Computed values

With GGA-PBEsol, we obtain for a sheet of GeBiSbTe4 a formation energy of -0.11 eV/atom.
Calculations on TaMo2CrN4 (space group P3m1) (at 3 GPa) with GGA-PBEsol (remark: doubtful) yield a volume of 9.5 Å³/atom.
Calculations on a nanosheet of ordered Bi$_{2}$S$_{1.5}$Te$_{1.5}$ (in-plane strain: +2.4%, biaxial) with HSE yield a calculated smallest direct gap of 1.222 eV.
With WC, we obtain for Zr$_{2}$SnPb$_{3}$O$_{9}$ (space group No. 65) a formation energy of -2.18 eV/atom.
Calculations on Hf2MoWFe8 (space group P3m1) with r²SCAN yield a density of states within about 0.4 eV of the Fermi level of 0.922 states/eV per atom, a spin polarisation near the Fermi level of 25.52 % and a largest spin moment on one atom of 2.466 μB.
With rev-vdW-DF2, we obtain for 1T-platinum disulphide (space group No. 164) (-3.6% equibiaxial strain in (0001)) a lowest optical phonon at the zone centre (negative if imaginary) of 294.6 cm⁻¹.
With HSE, we obtain for titanium(IV) oxide (space group No. 227) (+1.5% equibiaxial strain in (001)) a calculated smallest direct gap of 4.950 eV. When unstrained TiO2 (anatase, I41/amd) is measured, the smallest direct gap is 3.98 eV (experiment quoted from earlier work).
With DFT-LDA, we obtain for ZnNiPd$_{2}$ (space group No. 25) a magnetic moment of 0.07 μB/atom.
Calculations on AgTiCo$_{2}$ (space group No. 25) (using the Co$_{2}$NiAg cell parameters) with r²SCAN yield a magnetic moment of 0.56 μB/atom.
Calculations on dicobalt phosphide (space group No. 225) with DFT-LDA yield a bulk modulus of 266 GPa.
With GGA-PBEsol, we obtain for TiHfLaKO$_{6}$ (space group No. 25) an electron effective mass of 1.03 m_e.
Calculations on Ga8As7P (space group P3m1) (-0.8% biaxial strain in the (0001) plane) with GGA-PBEsol yield a strain normal to the (0001) plane of 0.309 %.
With DFT-LDA, we obtain for Nb2SSeTe2 (space group P3m1) (remark: doubtful: it includes the strain energy of another functional's geometry) a formation energy of -0.73 eV/atom.
Calculations on RuTiLa$_{2}$O$_{6}$ (space group No. 123) with GGA-PBEsol yield a lowest optical phonon at the zone centre (negative if imaginary) of -208.2 cm⁻¹.
With SevenNet-0 (machine-learned potential), we obtain for Zr$_{2}$LaNaO$_{6}$ (space group No. 44) a lowest optical phonon at the zone centre (negative if imaginary) of -41.23 cm⁻¹.
Calculations on ordered AlP$_{0.25}$As$_{0.75}$ (space group No. 38) with PBEsol+D3(BJ) yield a longitudinal speed of sound in a polycrystal of 6.230 km/s, a transverse speed of sound in a polycrystal of 3.437 km/s and an elastic Debye temperature of 408.8 K.